{"formula": "monoclinic ordered Ba₀.₂₅Ca₀.₇₅GeO₃", "sg": "Pm", "xc": "DFT-HSE06", "computed minimum vertical band gap [eV]": 3.046}
{"formula": "triclinic ordered AgCd₀.₅Zn₁.₅GaS₄", "sg": "P1", "case": "under uniaxial strain of -1.5% in the [010] direction", "xc": "GLLB-SC", "computed minimum vertical band gap [eV]": 2.811}
{"formula": "monoclinic aluminum gallium oxide AlGaO₃", "sg": "C2/c", "case": "(001) biaxial strain, ε = -0.8%", "xc": "DD-r²SCANH", "computed minimum vertical band gap [eV]": 6.601, "observed": "AlGaO3 (alloy, R-3c): band gap 6.45 eV (film, XPS energy-loss onset)"}
{"formula": "monoclinic SO₂", "sg": "P2₁", "case": "at 0.5 gigapascals", "xc": "CAM-B3LYP", "computed minimum vertical band gap [eV]": 8.182}